## hexagonal diamond elemental silicon, -3.6% isotropic strain within the (112̄0) plane
DFT-HSE06 results
remark: doubtful: so small a gap may close between the k-points
computed band gap: 0.05 eV
expt.: unstrained Si (4-layer polytype, P63/mmc): band gap = 1.2 eV (optical transmission)

## orthorhombic diindium tritelluride (Cmc2₁, orthorhombic), -0.5% isotropic strain within the (001) plane
HSE12 results
computed band gap: 0.99 eV
expt.: unstrained In2Te3 (α, F-43m): band gap = 1.1 eV (298 K)

## orthorhombic copper indium ditelluride (Pmn2₁, orthorhombic), +3% biaxial strain parallel to (001), zero out-of-plane strain
DFT-PBEsol results
energy relative to the unstrained cell: 16.51 meV/atom
mean in-plane stress, positive in tension: 2.770 GPa

## orthorhombic Ba₃Ni₂O₅ (Cmmm, orthorhombic)
DFT-r2SCAN results
volume: 16.0 Å³ per atom

## monoclinic Ni₃AgSn₂Sb (Cm, monoclinic), at a pressure of 16 GPa
DFT-PBEsol results
density of states within about 0.2 eV of the Fermi level: 0.399 states/eV per atom

## cubic Ir₃Ge (Fm3̄m, cubic)
DFT-PBEsol results
density of states within about 0.2 eV of the Fermi level: 1.523 states/eV per atom
mean Fermi velocity: 2.345 10⁵ m/s

## Ta6NbWC4N4 (Fmm2), -1% uniaxial strain along [010]
DFT-HSE06 results
density of states within about 0.4 eV of the Fermi level: 0.346 states/eV per atom

## cubic Mo₄Au₃O₁₂ (Im3̄, cubic)
DFT-PBEsol results
density of states within about 0.4 eV of the Fermi level: 0.313 states/eV per atom